Calculated properties

WZrSe$_{4}$ (space group P3m1, trigonal)
functional: GFN1-xTB (tight binding)
remark: doubtful: it relaxed to a cell whose proportions differ from the given one's by over 8%
average volume per atom: 21.6 Å³/atom

LuZn$_{4}$FeO$_{7}$ (space group P6$_{3}$/mmc, hexagonal)
functional: PBE+U
average volume per atom: 12.5 Å³/atom

MnTi$_{2}$P$_{2}$O$_{10}$ (space group Fdd2, orthorhombic)
functional: PBE+U
average volume per atom: 11.4 Å³/atom

WTi$_{3}$O$_{8}$ (space group P2/m, monoclinic), pressurized to 2.5 GPa
functional: PET-MAD-S 1.6 (machine-learned potential)
average volume per atom: 10.5 Å³/atom

antimony tritelluride (space group R$\bar{3}$m, rhombohedral), (0001)-plane biaxial strain: -2%
functional: optB88-vdW
average volume per atom: 33.8 Å³/atom
expt.: unstrained Sb2Te3 (R-3m): volume = 31.24 Å³/atom (diffraction)

CoAuNi2Si4 (space group Pm)
functional: GFN1-xTB (tight binding)
remark: doubtful: it relaxed to a cell whose proportions differ from the given one's by over 8%
average volume per atom: 14.2 Å³/atom

α-germanium(II) sulfide
functional: LDA
average volume per atom: 18.9 Å³/atom
expt.: volume = 20.54 Å³/atom (diffraction)

Ba$_{2}$LuNbO$_{6}$ (space group P4/mmm, tetragonal), pressurized to 6 GPa
functional: SevenNet-0 (machine-learned potential)
average volume per atom: 14.6 Å³/atom

MgPbSn$_{2}$O$_{6}$ (space group P4/mmm, tetragonal)
functional: PBEsol
average volume per atom: 13.1 Å³/atom

InGa$_{2}$AlO$_{6}$ (space group R3, rhombohedral), (0001)-plane biaxial strain: -0.5%
functional: PBE
average volume per atom: 10.4 Å³/atom

Co2Ag3Cu11 (space group P3m1)
functional: EAM (force field)
average volume per atom: 13.0 Å³/atom

NaCoCrF$_{6}$ (space group P4$_{2}$nm, tetragonal)
functional: PBE+U
average volume per atom: 12.6 Å³/atom